{"compound": "AuHfIr", "space_group": "Cmcm, No. 63", "method": "DFT (r2SCAN)", "energy of formation [eV/atom]": -0.66}
{"compound": "C12H16Cl4N2O6Pt", "space_group": "P-1", "system": "at 8 GPa", "method": "rVV10", "remark": "doubtful: the cell isn't fully relaxed", "mean electron mass [m_e]": 1.25}
{"compound": "α-KrF2", "space_group": "I4/mmm", "system": "at 0.5 GPa", "method": "GLLB-SC", "remark": "doubtful: the differences between the cells may be largely numerical noise or rounding", "hole mass (harmonic mean over directions) [m_e]": 3.956}
{"compound": "Cr4Ta3", "space_group": "I4/mmm, No. 139", "system": "cell parameters taken from Ta3Nb4", "method": "hybrid DFT (HSE06)", "calculated band gap [eV]": 0.00}
{"compound": "As2BiSn4", "space_group": "P1, No. 1", "method": "DFT (PBEsol)", "density [g/cm³]": 6.617, "mean distance to the nearest neighbour [Å]": 2.750, "lattice constant a [Å]": 7.120, "lattice constant b [Å]": 7.293, "lattice constant c [Å]": 8.426, "mean distance from the Bi site to its 4 nearest neighbours [Å]": 3.101}
{"compound": "C2NbTa", "space_group": "P-6m2, No. 187", "system": "external pressure of 5 GPa", "method": "DFT (r2SCAN)", "lattice constant a [Å]": 3.088, "lattice constant c [Å]": 5.329, "density [g/cm³]": 11.24, "mean distance to the nearest neighbour [Å]": 2.224, "shortest distance from Nb to its first shell of neighbours [Å]": 2.229, "longest distance from Nb to its first shell of neighbours [Å]": 2.229}
{"compound": "Y5ScSb6", "space_group": "C2/m", "method": "DFT (r2SCAN)", "energy of formation [eV/atom]": -1.35}
{"compound": "LaOS", "space_group": "Cmce, No. 64", "method": "GW (G0W0@r²SCAN)", "calculated band gap [eV]": 3.07, "observed": "optical gap 2.56 eV (the onset of absorption within the sulphur pairs, at an unstated temperature, by diffuse reflectance, on a powder)"}